| Formula | Space group | Functional | Cell volume per atom [Å^3/atom] | experiment |
|---|---|---|---|---|
| clinopyroxene CaZnGe2O6 | C2/c | DFT-r2SCAN | 12 | volume = 12.01 Å³/atom (298 K, diffraction) |
| BeSiO3 | Ibam | DFT-HSE06 | 11 | - |
| LaAs2 | P21/c | DFT-PBEsol | 24 | LaAs2 (Cc): volume = 24.90 Å³/atom (295 K, diffraction) |
| ZrMoN2 | P63/mmc | DFT-r2SCAN | 11 | - |
| Ga3F8 | I4/mmm | DFT-r2SCAN | 17 | - |
| Mg3Co4ZnSnGe3 | P4/nmm | DFT-r2SCAN | 15 | - |
| NiTiF8 | C2/m | r2SCAN+rVV10 | 11 | - |
| ThO(CO3) | Pmma | r2SCAN+rVV10 | 17 | - |
| CoGeO4 | I41md | DFT-r2SCAN | 9 | - |
| Mg2Ni12P7 | P-6 | DFT-r2SCAN | 12 | - |
| BaGaAsO | Cmcm | r2SCAN+rVV10 | 21 | - |
| Y7Al16NbN24 | Pm | r2SCANh | 12 | - |
| Ir3Ga3Ge4 | Im-3m | DFT-r2SCAN | 17 | - |
| CaNiH3 | Pm-3m | DFT-r2SCAN | 9 | volume = 8.96 Å³/atom (diffraction) |
| Ba2Mg3Bi3 | P63/mcm | DFT-PBEsol | 35 | - |
| breithauptite (NiSb) | P63/mmc | revTPSS | 17 | volume = 17.22 Å³/atom (diffraction) |
| Ti5C3O2 | C2/m | DFT-r2SCAN | 10 | - |
| Ca4Ga6O12(O2) | Cmc21 | DFT-HSE06 | 16 | - |
| CsPd2As2 | Cmcm | DFT-r2SCAN | 27 | - |
| Ni15Zn12Al2As2 | C2/m | DFT-r2SCAN | 12 | - |
| La4NiAu3Pb4 | P-43m | DFT-r2SCAN | 28 | - |
| Cs2Pd9Pt4Rh2Te30 | P-3 | r2SCAN+rVV10 | 29 | - |
| TiFeSi2 | Pbam | DFT-r2SCAN | 13 | volume = 13.05 Å³/atom (diffraction) |
| La7Hf | Fm-3m | DFT (LDA) | 30 | - |
| CaLaNi4 | F-43m | DFT-r2SCAN | 16 | - |
| Ti2FeH2 | I4/mmm | DFT-r2SCAN | 10 | - |
| Al3BC3 | P-3c1 | DFT-r2SCAN | 11 | - |
| LuScAs2 | R-3m | DFT-r2SCAN | 22 | - |
| Mg2V2C | P-3m1 | DFT (LDA) | 14 | - |
| NaBaSnTaO6 | P42/mmc | DFT-HSE06 | 13 | - |
| Ba2Pd3 | Cmce | DFT-r2SCAN | 25 | - |
| Fe8Co8Ga5Te4 | P4/mmm | DFT-r2SCAN | 16 | - |